Calculated properties

Within PBEsol+SOC, LiNi<sub>8</sub> in I4/mmm, No. 139 is found to have a computed band-gap energy of 0.0 eV.
MgTiCdGa in Pmmm (-1.5% biaxial strain in the (010) plane) was studied in r2SCAN, where its V/N equals 17 Å³ per atom.
Within r2SCAN, CuSrSeF in P4/nmm, No. 129 (+1.5% biaxial strain in the (001) plane) is found to have an energy at which optical absorption first reaches 10 per micrometre of 2.911 eV, a R(589 nm) of 20.43 %, a refractive index n (λ = 589 nm) of 2.645, an optical constant k at λ = 589 nm of 0.103, a refractive index n (λ = 193 nm) of 2.853 and an optical constant k at λ = 193 nm of 1.434.
Zr<sub>4</sub>S<sub>2</sub>Se<sub>5</sub>Te in P3m1, No. 156 was studied in r2SCAN+D3(BJ), where its crystal density equals 5.178 g/cm^3, its avg. NN distance r<sub>NN</sub> equals 2.664 Å, its a equals 3.775 Å and its average distance from the Zr site to its 6 nearest neighbors equals 2.685 Å.
W<sub>2</sub>TaHfC<sub>4</sub> in C2/m, No. 12 was studied in PET-OMat-S (machine-learned potential), where its lowest optical phonon frequency at Γ (imaginary shown as negative) equals 70.44 1/cm.
Al<sub>3</sub>Nb<sub>5</sub>C in P6<sub>3</sub>/mcm, No. 193 was studied in BEEF-vdW (remark: doubtful: it includes the strain energy of another functional's geometry), where its ΔE<sub>f</sub> equals -0.4 eV/atom.
C<sub>20</sub>H<sub>12</sub>N<sub>4</sub>S<sub>4</sub> in C2/c, No. 15 was studied in r2SCAN+D3(BJ) (remark: doubtful: two programs disagree under rVV10), where its c lattice constant equals 18.15 Å. In experiments on C20H12N4S4 (C2/c), a = 11.796, b = 8.562, c = 18.814 Å (single crystal, 293 K, single-crystal X-ray diffraction, on the paper's own axes).
Within r2SCAN+rVV10, Ni<sub>9</sub>Fe<sub>2</sub>Si in P4/mmm, No. 123 is found to have a V/N of 11 Å³ per atom.
InGaAsSb in P3m1 (on the lattice of InGaPSb) was studied in r2SCAN, where its density of states N(E) averaged over approximately E<sub>F</sub> ± 0.2 eV equals 0.076 states/eV per atom.
NiPtFeMn in P4mm, No. 99 (at 12 GPa) was studied in PET-OMat-S (machine-learned potential) (remark: not the ground state; doubtful: the cell's symmetry or starting geometry may have kept it from a lower structure), where its V/N equals 12 Å³ per atom.
Within r2SCAN, GaBi<sub>3</sub>S<sub>3</sub>Te<sub>3</sub> in Pm, No. 6 is found to have a computed lowest direct band-gap energy E<sub>dir</sub> of 0.894 eV.
C24H10F24N10Ir2 in P-1 was studied in rVV10, where its G<sub>VRH</sub> equals 3.94 GPa, its polycrystalline Young's modulus (Hill) equals 10.54 GPa and its Poisson's ratio (Voigt–Reuss–Hill average) equals 0.337.
MgY2Ni9 in R3m (+1.5% biaxial strain in the (10-10) plane) was studied in PBEsol, where its total magnetic moment per atom equals 0.1 μ_B/atom.
Within r2SCAN, Sn<sub>3</sub>Ba<sub>8</sub>GeP<sub>8</sub> in P1, No. 1 is found to have a computed band-gap energy of 0.6 eV.
Within PBEsol, ZrSc2Pt3Cd3 in Amm2 is found to have a ΔE<sub>f</sub> of -0.7 eV/atom.
Sc3Co2Zn in P4/mmm was studied in PBEsol, where its total magnetic moment per atom equals 0.1 μ_B/atom.
GaB<sub>3</sub>N<sub>4</sub> in Imm2, No. 44 (at 6 GPa) was studied in r2SCAN+D3(BJ), where its longest B–X distance (X = first-shell neighbor) equals 1.574 Å and its ΔV/V<sub>0</sub> equals -10.88 %.
IrNbPb<sub>2</sub>O<sub>6</sub> in P4/mmm, No. 123 (P4/mmm order with 67% unlike pairs) was studied in r2SCAN, where its energy difference ΔE with respect to the Fm-3m ordered configuration equals 37.57 meV atom⁻¹.
Within r2SCAN, TiIrSi in Pnma (at 15 GPa) is found to have a density of states N(E) averaged over approximately E<sub>F</sub> ± 0.4 eV of 0.578 states/eV per atom.
Co<sub>2</sub>Nb<sub>2</sub>SiGe in P-4m2, No. 115 (+2.4% uniaxial strain along [001]) was studied in r2SCAN (remark: doubtful), where its directionally averaged hole effective mass (harmonic mean) equals 0.576 m_e.
HgSiS in P3m1, No. 156 was studied in r2SCAN+rVV10, where its ΔE<sub>f</sub> equals -0.1 eV/atom.
Within r2SCAN, CaZrIrAl in F-43m is found to have a ΔE<sub>f</sub> of -0.6 eV/atom.
Y2Pt4ZnPb3 in P-4m2 was studied in SevenNet-0 (machine-learned potential), where its V/N equals 22 Å³ per atom.
GaCuO<sub>2</sub> in Pna2<sub>1</sub>, No. 33 was studied in mBJ, where its median photon energy hν for optical transitions equals 6.084 eV.